{"formula": "hexagonal Mg4IrAuIn2", "sg": "P-6m2", "xc": "DFT-r2SCAN", "density [g/cm^3]": 7.427, "average nearest-neighbor distance ⟨d_NN⟩ [Å]": 2.718, "a-axis length [Å]": 4.643, "c-axis length [Å]": 8.576, "Au-site bond length averaged over the 11 nearest neighbours [Å]": 2.953}
{"formula": "tetragonal K2GaH5", "sg": "P4/mmm", "xc": "DFT-HSE06", "density [g/cm^3]": 2.040, "average nearest-neighbor distance ⟨d_NN⟩ [Å]": 2.016, "a-axis length [Å]": 5.815, "c-axis length [Å]": 3.682, "Ga-site bond length averaged over the 6 nearest neighbours [Å]": 1.778}
{"formula": "trigonal ZrTiSnTe6", "sg": "P3m1", "xc": "r2SCAN+D3(BJ)", "density [g/cm^3]": 6.248, "average nearest-neighbor distance ⟨d_NN⟩ [Å]": 2.871, "a-axis length [Å]": 3.973, "c-axis length [Å]": 19.90, "Te-site bond length averaged over the 3 nearest neighbours [Å]": 2.871}
{"formula": "monoclinic Ba2CaPbTe4", "sg": "P2/m", "xc": "DFT-r2SCAN", "density [g/cm^3]": 5.532, "average nearest-neighbor distance ⟨d_NN⟩ [Å]": 3.326, "a-axis length [Å]": 8.273, "unit cell dimension b [Å]": 4.781, "c-axis length [Å]": 8.305, "β (conventional cell) [degrees]": 109.4}
{"formula": "A15 Zr3Sn", "sg": "Pm-3n", "expt.": "a = 5.634 Å (beta-W type, Guinier X-ray diffraction)", "xc": "DFT-PBEsol", "density [g/cm^3]": 7.559, "average nearest-neighbor distance ⟨d_NN⟩ [Å]": 2.865, "a-axis length [Å]": 5.566, "Sn-site bond length averaged over the 12 nearest neighbours [Å]": 3.111}
{"formula": "tetragonal AgInGeO4", "sg": "I-4", "xc": "DFT-r2SCAN", "density [g/cm^3]": 5.197, "average nearest-neighbor distance ⟨d_NN⟩ [Å]": 1.885, "a-axis length [Å]": 5.429, "c-axis length [Å]": 7.790, "In-site bond length averaged over the 4 nearest neighbours [Å]": 2.051}
{"formula": "monoclinic VPb2Br6", "sg": "C2/m", "xc": "r2SCAN+rVV10", "density [g/cm^3]": 5.944, "average nearest-neighbor distance ⟨d_NN⟩ [Å]": 2.763, "a-axis length [Å]": 15.29, "unit cell dimension b [Å]": 4.037, "c-axis length [Å]": 8.552, "β (conventional cell) [degrees]": 90.99}
{"formula": "trigonal RaInO6I", "sg": "P312", "xc": "DFT-r2SCAN", "density [g/cm^3]": 6.186, "average nearest-neighbor distance ⟨d_NN⟩ [Å]": 2.022, "a-axis length [Å]": 5.458, "c-axis length [Å]": 5.867, "In-site bond length averaged over the 6 nearest neighbours [Å]": 2.169}
{"formula": "hexagonal LaZnCd", "sg": "P63/mmc", "xc": "DFT-r2SCAN", "density [g/cm^3]": 7.033, "average nearest-neighbor distance ⟨d_NN⟩ [Å]": 2.983, "a-axis length [Å]": 4.850, "c-axis length [Å]": 7.342, "avg. distance from Cd to its 3 NNs [Å]": 2.800, "avg. distance from Zn to its 3 NNs [Å]": 2.800}
{"formula": "ZrPt7", "sg": "Fm-3m", "xc": "DFT-r2SCAN", "density [g/cm^3]": 19.13, "average nearest-neighbor distance ⟨d_NN⟩ [Å]": 2.817, "a-axis length [Å]": 7.968, "Zr-site bond length averaged over the 12 nearest neighbours [Å]": 2.817}
{"formula": "cubic NiSe", "sg": "Fm-3m", "expt.": "NiSe (phase not stated): density 7.2 g/cm³ (300 K)", "xc": "DFT-PBEsol", "density [g/cm^3]": 7.778, "average nearest-neighbor distance ⟨d_NN⟩ [Å]": 2.449, "a-axis length [Å]": 4.899, "Se-site bond length averaged over the 6 nearest neighbours [Å]": 2.449}
{"formula": "NbTa2W3", "sg": "P4/mmm", "xc": "DFT-r2SCAN", "density [g/cm^3]": 16.58, "average nearest-neighbor distance ⟨d_NN⟩ [Å]": 2.793, "a-axis length [Å]": 3.227, "c-axis length [Å]": 9.680, "Nb-site bond length averaged over the 8 nearest neighbours [Å]": 2.793}
{"formula": "orthorhombic Hg7Cu", "sg": "Fmmm", "xc": "DFT-r2SCAN", "density [g/cm^3]": 13.23, "unit cell dimension b [Å]": 8.021, "c-axis length [Å]": 16.20, "Hg-site bond length averaged over the 12 nearest neighbours [Å]": 3.260}
{"formula": "triclinic CaHgAs", "sg": "P-1", "xc": "DFT-r2SCAN", "density [g/cm^3]": 6.798, "average nearest-neighbor distance ⟨d_NN⟩ [Å]": 2.807, "avg. distance from Hg to its 4 NNs [Å]": 2.816}
{"formula": "rhombohedral InYO2", "sg": "R-3m", "xc": "DFT-r2SCAN", "density [g/cm^3]": 5.877, "average nearest-neighbor distance ⟨d_NN⟩ [Å]": 2.220, "a-axis length [Å]": 3.443, "c-axis length [Å]": 19.46, "Y-site bond length averaged over the 2 nearest neighbours [Å]": 2.213}
{"formula": "MgZnNa2F6", "sg": "Fm-3m", "xc": "DFT-r2SCAN", "density [g/cm^3]": 3.404, "average nearest-neighbor distance ⟨d_NN⟩ [Å]": 2.115, "a-axis length [Å]": 7.868, "Na-site bond length averaged over the 12 nearest neighbours [Å]": 2.782}
{"formula": "monoclinic ordered Sn0.75Si0.25O2", "sg": "C2", "xc": "DFT-PBEsol", "density [g/cm^3]": 3.337, "average nearest-neighbor distance ⟨d_NN⟩ [Å]": 1.814, "a-axis length [Å]": 5.391, "unit cell dimension b [Å]": 13.37, "c-axis length [Å]": 7.561, "β (conventional cell) [degrees]": 110.7}
{"formula": "hexagonal LaCuSb", "sg": "P-6m2", "xc": "DFT-r2SCAN", "density [g/cm^3]": 7.208, "average nearest-neighbor distance ⟨d_NN⟩ [Å]": 2.823, "a-axis length [Å]": 4.410, "c-axis length [Å]": 4.434, "Cu-site bond length averaged over the 3 nearest neighbours [Å]": 2.546}
{"formula": "tetragonal TiCuAl2", "sg": "P4mm", "xc": "DFT-r2SCAN", "density [g/cm^3]": 4.672, "average nearest-neighbor distance ⟨d_NN⟩ [Å]": 2.611, "a-axis length [Å]": 2.962, "c-axis length [Å]": 6.699, "Cu-site bond length averaged over the 12 nearest neighbours [Å]": 2.728}
{"formula": "rhombohedral BaTiO3", "sg": "R3m", "expt.": "a = 5.655, c = 6.955 Å (diffraction); BaTiO3 (P4mm): density 6.017 g/cm³", "xc": "DFT-r2SCAN", "density [g/cm^3]": 5.961, "average nearest-neighbor distance ⟨d_NN⟩ [Å]": 2.068, "a-axis length [Å]": 5.677, "c-axis length [Å]": 6.982, "Ba-site bond length averaged over the 6 nearest neighbours [Å]": 2.811}
{"formula": "rhombohedral SrNiCuZn", "sg": "R3m", "xc": "DFT-r2SCAN", "density [g/cm^3]": 5.752, "average nearest-neighbor distance ⟨d_NN⟩ [Å]": 2.559, "a-axis length [Å]": 4.187, "c-axis length [Å]": 15.70, "Zn-site bond length averaged over the 6 nearest neighbours [Å]": 2.440}
{"formula": "rhombohedral Pb3MgS2Se2", "sg": "R3m", "xc": "DFT-PBEsol", "density [g/cm^3]": 7.209, "average nearest-neighbor distance ⟨d_NN⟩ [Å]": 2.878, "a-axis length [Å]": 4.116, "c-axis length [Å]": 40.88, "Mg-site bond length averaged over the 6 nearest neighbours [Å]": 2.754}
{"formula": "trigonal BaFeZnF6", "sg": "P312", "xc": "DFT-HSE06", "density [g/cm^3]": 4.294, "average nearest-neighbor distance ⟨d_NN⟩ [Å]": 2.110, "a-axis length [Å]": 5.497, "c-axis length [Å]": 5.506, "Fe-site bond length averaged over the 6 nearest neighbours [Å]": 2.080}
{"formula": "tetragonal TiVPd8", "sg": "P4/m", "xc": "DFT-r2SCAN", "density [g/cm^3]": 10.66, "average nearest-neighbor distance ⟨d_NN⟩ [Å]": 2.737, "a-axis length [Å]": 6.181, "c-axis length [Å]": 3.873, "avg. distance from Ti to its 12 NNs [Å]": 2.748, "avg. distance from V to its 12 NNs [Å]": 2.753}